DFT results

Ag6Zn [C2/m] was studied in SG4, where its computed band gap E_g equals 0.0 eV.

TiCoPtAl [F222] was studied in rSCAN, where its computed band gap E_g equals 0.0 eV.

Ge5Si [Imm2] was studied in r2SCAN (remark: without LO-TO splitting), where its ω_max(Γ) equals 395 cm⁻¹.

Within HSE06, FrRbAg2Te2 [P-3m1] is found to have a lowest q = 0 optical phonon frequency ν_opt (minus sign if imaginary) of 33.10 cm⁻¹.

Within HSE06, RbLiNa2SeS [Imm2] is found to have a volume per atom of 27 Å^3/atom.

ordered In0.5Al0.25Ga0.25Se [P1] was studied in PBEsol, where its bulk elastic modulus equals 22 GPa.

ZrZnAg [P4/nmm] was studied in r²SCAN+SOC, where its E_f equals -0.1 eV per atom.

Within PET-MAD-S 1.6 (machine-learned potential), Zr2NTe [P6_3/mmc] is found to have a lowest q = 0 optical phonon frequency ν_opt (minus sign if imaginary) of 84.61 cm⁻¹.

Within mBEEF, ZnSiO3 [C2/m] (remark: doubtful: it includes the strain energy of another functional's geometry) is found to have an E_f of -2.3 eV per atom. As measured, ZnSiO3 (phase not stated) has a formation enthalpy of -1232 kJ/mol (298 K).

FeCo2Pb [Fm-3m] (lattice parameters set to FeCo2Ge values) was studied in r2SCAN, where its density of states N(E) averaged over approximately E_F ± 0.2 eV equals 0.625 states/eV per atom, its Fermi-surface average of v_F equals 3.240 10⁵ m/s, its near-E_F spin polarization equals -58.25 % and its highest spin magnetic moment among all atomic sites equals 3.090 Bohr magnetons.

Within r2SCAN, InGa2AlSb2As2 [Cm] is found to have a reciprocal of the direction-averaged inverse hole effective mass of 0.098 m₀.

Within PET-OMat-S (machine-learned potential), AuGeP [P3m1] is found to have a lowest q = 0 optical phonon frequency ν_opt (minus sign if imaginary) of 110.7 cm⁻¹.

Within r2SCAN, Li2CsI3 [P-4m2] (at 4 GPa) is found to have a lowest q = 0 optical phonon frequency ν_opt (minus sign if imaginary) of 37.12 cm⁻¹, an average high-frequency dielectric constant of 3.450, a long-wavelength refractive index n_∞ averaged over polarisation directions of 1.857 and a linear birefringence (e-ray index minus o-ray index) of 0.001.

Within MACE-MPA-0+D3(BJ) (machine-learned potential), ordered AlP0.625Sb0.375 [Pm] (+1.5% equibiaxial strain in (010)) is found to have an elastic strain energy of 4.409 meV/atom and a mean biaxial stress (tension positive) of 2.030 GPa.

Bi2SiO5 [Cmc2_1] was studied in HSE06, where its computed band gap E_g equals 4.0 eV.

Within HSE06, zinc blende CuO (uniaxial strain ∥ [110]: -2.4%) (remark: doubtful: the cells may differ in a second way, such as a distortion that only some of them made, so their differences needn't come from the stated change; without LO-TO splitting) is found to have an ω_max(Γ) of 362 cm⁻¹. Experimentally, unstrained CuO (monoclinic (tenorite), C2/c) has a highest zone-centre phonon of 625 cm⁻¹ (powder, 300 K, Raman spectroscopy).

Au2HgSiS2Se2 [Fmm2] was studied in LDA, where its E_f equals -0.2 eV per atom.

Within r2SCAN, TiSi2-type RuAl2 (+0.5% equibiaxial strain in (100)) is found to have a lattice constant a of 4.695 angstrom, a length of lattice vector b of 8.019 angstrom, a c-axis lattice parameter of 8.827 angstrom, a ρ_calc of 6.197 g/cm^3, a mean nearest-neighbour distance of 2.579 angstrom and a shortest Al nearest-neighbour distance of 2.579 angstrom. Measurements on RuAl2 (orthorhombic TiSi2 type, Fddd) find a = 8.011, b = 4.716, c = 8.788 Å (ceramic, powder XRD, on the paper's own axes). Measurements on unstrained RuAl2 (Fddd) find a density of 6.206 g/cm³ (X-ray).

Within LDA, ordered Ba0.5Sr0.5Cl2 [R-3m] (remark: doubtful: it includes the strain energy of another functional's geometry) is found to have an E_f of -2.7 eV per atom.

Within PBEsol, 4H-SiC (+0.5% equibiaxial strain in (10-10)) is found to have a volume per atom of 10 Å^3/atom. In the lab, unstrained SiC (R3m) shows a volume of 10.33 Å³/atom (diffraction).

W7Ir [Pm-3] was studied in PBEsol, where its computed band gap E_g equals 0.0 eV.

Within r2SCAN, In4NAs2P [R3m] is found to have a ρ_calc of 5.570 g/cm^3, a mean nearest-neighbour distance of 2.438 angstrom, a lattice constant a of 4.090 angstrom, a c-axis lattice parameter of 40.38 angstrom and a mean bond length between the P site and its 4 nearest neighbours of 2.534 angstrom.

CsNaOsO4 [I-4] (lattice parameters set to RbNaOsO4 values) was studied in PBEsol, where its lowest q = 0 optical phonon frequency ν_opt (minus sign if imaginary) equals 76.01 cm⁻¹.

Al2VAsO8 [F-43m] was studied in PBEsol+U, where its volume per atom equals 11 Å^3/atom.

ordered Mg0.5Cd0.5CuO2 [R3m] was studied in r²SCAN+rVV10 (remark: doubtful: it includes the strain energy of another functional's geometry), where its E_f equals -1.2 eV per atom.

Sc2InGaN4 [P3m1] (-0.8% uniaxial strain along [0001]) was studied in optB88-vdW, where its volume per atom equals 14 Å^3/atom.

MgZn4Se3Te2 [R3m] (-2% biaxial strain in the (0001) plane) was studied in r2SCAN, where its computed E_g (direct) equals 1.070 eV.

WMoSiN [Pmm2] was studied in HSE06 (remark: doubtful: it includes the strain energy of another functional's geometry), where its E_f equals -0.1 eV per atom.

ScVO4 [P2/c] (uniaxial strain ∥ [010]: -1.6%) was studied in PBEsol, where its elastic strain energy equals 1.084 meV/atom and its stress along the uniaxial loading direction (positive for tension) equals -2.197 GPa.

SrMgAg2Si2 [P-3m1] was studied in PBEsol, where its density of states N(E) averaged over approximately E_F ± 0.2 eV equals 0.391 states/eV per atom, its VRH shear modulus G equals 36.93 GPa, its VRH Young's modulus equals 93.98 GPa, its elastic constant C11 equals 152.8 GPa, its elastic constant C12 equals 56.59 GPa and its elastic constant C13 equals 34.82 GPa.

Within PET-OMat-S (machine-learned potential), rock salt HfC (uniaxial strain ∥ [110]: +1%) is found to have a lowest q = 0 optical phonon frequency ν_opt (minus sign if imaginary) of 351.1 cm⁻¹.

Within PBEsol, RhGeO4 [Cmmm] (uniaxial strain ∥ [010]: +2%) is found to have a density of states N(E) averaged over approximately E_F ± 0.2 eV of 0.506 states/eV per atom, an elastic strain energy of 6.281 meV/atom and a stress along the uniaxial loading direction (positive for tension) of 9.678 GPa.